Simulation summary

Within PET-OMat-S (machine-learned potential), Sr3AlIn2 (P4/mmm) is found to have a G_VRH of 18.67 GPa, a modulus of elasticity (Hill average) of 46.29 GPa, an elastic stiffness constant C11 of 42.71 GPa, an elastic stiffness constant C12 of 20.99 GPa, an elastic stiffness constant C13 of 24.56 GPa and an elastic stiffness constant C33 of 41.27 GPa.
Within PBEsol, titanium orthosilicate (I-4m2) is found to have a G_VRH of 95.48 GPa, a modulus of elasticity (Hill average) of 250.2 GPa, an elastic stiffness constant C11 of 396.4 GPa, an elastic stiffness constant C12 of 128.2 GPa and an elastic stiffness constant C13 of 155.7 GPa.
Within HSE06, TiAg (Pmma) (+1.2% biaxial strain in the (010) plane) is found to have a volume of 17.6 Å3/atom. As measured, unstrained TiAg (P4/mmm) has a volume of 17.17 Å³/atom (diffraction).
Within optB88-vdW, Zr2NbSb (Ama2) (remark: doubtful: it includes the strain energy of another functional's geometry) is found to have an E_f of -0.31 eV per atom.
TiTaNbRh (F-43m) was studied in r²SCAN, where its mass density equals 10.94 g cm⁻³, its avg. NN distance rNN equals 2.756 Å, its lattice constant a equals 6.365 Å and its mean distance d_avg of the 8 nearest atoms from the Nb site equals 2.756 Å.
Within r²SCAN, BaCo2As2 (Fmmm) is found to have an average DOS within approximately ±0.4 eV of the Fermi level of 0.808 states/eV per atom and a maximum zone-centre phonon frequency ω_max of the modelled cell of 298.7 cm⁻¹.
Zr2AuAl2 (P4/mbm) was studied in EAM (force field), where its volume equals 20.3 Å3/atom.
Within PBEsol, BaAu4ZnIn (I-4m2) (remark: without LO-TO splitting) is found to have a highest optical phonon frequency at Γ of 182 cm⁻¹.
BaMgC2O6 (R-3) was studied in r2SCAN+D4, where its theoretical band gap Eg equals 4.93 eV.
Within SOGGA, copper germanium sulfide (P31m) is found to have an E_f of -0.26 eV per atom. In the lab, Cu2GeS3 (Cc) shows a formation enthalpy of -213.7 kJ/mol, or -0.3691 eV/atom (298 K, EMF).
Within optB88-vdW, cadmium selenide (C2/m) is found to have a theoretical band gap Eg of 0.00 eV. In the lab, CdSe (hexagonal, P63mc) shows a band gap of 1.74 eV.
wurtzite zinc telluride was studied in RPA@r2SCAN, where its ΔE relative to the ZB phase equals 2.18 meV per atom.